Computed values

formula, symmetry, system, theory, remark, result, measured
In2GaN3, P-3m1, +1% (0001) biaxial strain, GFN1-xTB (tight binding), -, energy difference ΔE with respect to the unstrained lattice 1.667 meV/atom; average of the two in-plane principal stresses (tension taken as positive) 1.962 GPa, -
NaSrZnBi, Imm2, -, r2SCAN, -, cell volume per atom 29.7 Å3/atom, -
Cu2HgPbS4, I-42m, at 3 GPa, v2-sregTM, -, calculated energy band gap 0.00 eV, -
CaScS2, P63/mmc, -, mBEEF, -, density of electronic states g(E) within roughly 0.2 eV on either side of the Fermi level 0.456 states/eV per atom, -
Ba2TiSnO6, Fm-3m, -, r2SCAN, doubtful: the cell and its end members may not have kept one structure, ΔE_mix vs. Pm-3m BaSnO3 and Pm-3m BaTiO3 -7.178 meV/atom, -
ZnTeO4, P2/c, +3.6% (010) biaxial strain, MACE-MPA-0 (machine-learned potential), -, frequency of the lowest Γ-point optical mode (negative values denote imaginary frequencies) 86.42 cm⁻¹, -
ordered In0.8Ga0.2As0.2Sb0.8, Imm2, -1.2% (001) biaxial strain, r2SCAN, -, unit-cell parameter a 4.462 angstrom; lattice constant b 4.462 angstrom; unit-cell edge length c 32.30 angstrom; volumetric mass density 5.635 g cm⁻³; mean distance to the closest neighbouring atom 2.729 angstrom; d_min(Sb–first shell) 2.680 angstrom, -
AlIn3O4, Amm2, -, PBEsol, -, "speed of sound (shear waves, polycrystal) 2.171 km/s; θD^el 285.2 K", -
BaCaZnTe3, Cmcm, shear strain of +4.5% between the [001] and [100] directions, r2SCAN, -, static k value 13.7, -
PtN2O2, R-3m, at 2 GPa, HSE06+D3, -, unit-cell parameter a 3.109 angstrom; unit-cell edge length c 23.16 angstrom; volumetric mass density 6.553 g cm⁻³; mean distance to the closest neighbouring atom 1.649 angstrom; d_min(Pt–first shell) 2.015 angstrom; maximum distance from Pt to its first-shell neighbors 2.015 angstrom, -
wurtzite AlSb, P63mc, -, r2SCAN, -, calculated energy band gap 1.40 eV, AlSb (F-43m): band gap 1.68 eV (27 K)
LiLa2CuO2Se2, P-4m2, -, r2SCAN+D3(BJ)-ATM, -, ΔHf -2.49 eV/atom, -
Mg2InNbO6, R3, -, MACE-MPA-0 (machine-learned potential), -, "single-crystal elastic constant C44 66.24 GPa; Poisson's ratio (Voigt–Reuss–Hill average) 0.295; polycrystalline longitudinal elastic wave velocity vl 7.019 km/s; speed of sound (shear waves, polycrystal) 3.788 km/s; θD^el 554.6 K", -
ordered Sn0.1Ge0.3Si0.6, I-4m2, -3% uniaxial strain parallel to [110], HSE06, -, calculated energy band gap 0.52 eV, -
ordered Hf0.75Ti0.25O2, Immm, -, HSE06, -, calculated energy band gap 4.22 eV, -
In5Ga2P5As2, R3m, -1.5% (0001) biaxial strain, PET-MAD-S 1.6 (machine-learned potential), without LO-TO splitting, highest-frequency Γ mode without LO–TO splitting 366 cm⁻¹, -
BaAuInGe2, I4mm, -, MACE-MPA-0 (machine-learned potential), -, VRH shear modulus G 18.41 GPa; modulus of elasticity (Hill average) 49.51 GPa; single-crystal elastic constant C11 72.20 GPa; single-crystal elastic constant C12 47.83 GPa; single-crystal elastic constant C13 39.72 GPa; single-crystal elastic constant C33 78.77 GPa, -
Zr6WPt, I4/mmm, under an applied pressure of 4.5 GPa, PBEsol, without LO-TO splitting, highest-frequency Γ mode without LO–TO splitting 209 cm⁻¹, -
Ir3PtCu4, P4/mmm, -, PET-OMAD-S (machine-learned potential), -, frequency of the lowest Γ-point optical mode (negative values denote imaginary frequencies) 48.65 cm⁻¹, -
Li3Zn, P4/mmm, -, LDA (VWN), doubtful, average Fermi velocity 6.028 10⁵ m/s, -
Mg3Hf3Ir3In2Ga, Imm2, -, DD-RSH-CAM, -, calculated energy band gap 1.04 eV, -
Lu2BiSbO8, C2, -, PBEsol, -, compression modulus 152 GPa, -
CaF2, Fm-3m, +3.38% shear strain between [110] and [001], SevenNet-l3i5 (machine-learned potential), without LO-TO splitting, highest-frequency Γ mode without LO–TO splitting 306 cm⁻¹, "unstrained CaF2 (fluorite, Fm-3m): highest zone-centre phonon 323 cm⁻¹ (single crystal, 300 K, Raman spectroscopy)"
Ag2SbS3, Imm2, -, MACE-MPA-0 (machine-learned potential), -, compression modulus 36 GPa, -
Nb5WC3N3, P3m1, -, HSE06, -, calculated energy band gap 0.00 eV, -
ZrPt7, Fm-3m, -, LDA, -, cell volume per atom 15.3 Å3/atom, -
CdHgZnTe3, P3m1, -, PET-MAD-S 1.6 (machine-learned potential), without LO-TO splitting, highest-frequency Γ mode without LO–TO splitting 177 cm⁻¹, -
niobium (Nb), Fddd, -, GFN1-xTB (tight binding), doubtful: it relaxed to a cell whose proportions differ from the given one's by over 8%, frequency of the lowest Γ-point optical mode (negative values denote imaginary frequencies) 57.24 cm⁻¹, -
Mg2ZnO3, Pmmm, -, PET-OMAD-S (machine-learned potential), -, cell volume per atom 9.5 Å3/atom, -
Cs2BeO2, I4/mmm, -, SCAN+rVV10, -, cell volume per atom 23.7 Å3/atom, -
K2SiCl6, Fm-3m, in the Rb2SiCl6 lattice, RS-DDH, -, calculated minimum direct band gap 6.487 eV, -
TbCuP2, I-4m2, -, r2SCAN, -, density of electronic states g(E) within roughly 0.2 eV on either side of the Fermi level 0.806 states/eV per atom; average Fermi velocity 1.748 10⁵ m/s; spin polarization around the Fermi energy -71.06 %; largest local spin magnetic moment μ_spin 5.795 μB, -